DFT results

[r2SCAN meta-GGA] intermetallic Sc3Pt2In in P4/mmm: (ρλ)_c = 12.73 10⁻¹⁶ Ω m²
[HSE06 hybrid DFT] monoclinic Lu2O3 in C2/m: computed band-gap energy = 5.7 eV; vs measured: Lu2O3 (Ia-3): band gap 5.5 eV
[TPSS] ordered HgS0.2Se0.2Te0.6 in Cm (remark: doubtful: it includes the strain energy of another functional's geometry): formation energy = -0.1 eV atom⁻¹
[PET-OMat-S (machine-learned potential)] CdHg3TeSe3 in Cm: compression modulus = 40 GPa
[r²SCAN+SOC] Sr2Mg2PdPtSi4 in C222, +0.75% biaxial strain in the (100) plane: volume per atom = 20 A^3/atom
[PET-OMat-S (machine-learned potential)] TaNbAl6 in P4/mmm: volume per atom = 17 A^3/atom
[DFT (PBEsol)] sodium lithium tin oxide (Na2Li2SnO4) in C2/m, +3% uniaxial strain along [100]: volume per atom = 12 A^3/atom
[PET-OMAD-S (machine-learned potential)] B2Al2PSb2As in C2: volume per atom = 20 A^3/atom
[r2SCAN meta-GGA] Bi2O2Se in Immm: volume per atom = 23 A^3/atom; vs measured: Bi2O2Se (I4/mmm): volume 18.49 Å³/atom (diffraction)
[DFT-LDA] ordered Ba2AsBr0.5I0.5 in R-3m (remark: doubtful): harmonic average of the effective mass of holes over crystal directions = 0.996 mₑ
[PET-OMAD-S (machine-learned potential)] Tl2AlH5 in P4/mmm: compression modulus = 29 GPa
[HSE06 hybrid DFT] Hg2Cd3S5 in R3m: volume per atom = 26 A^3/atom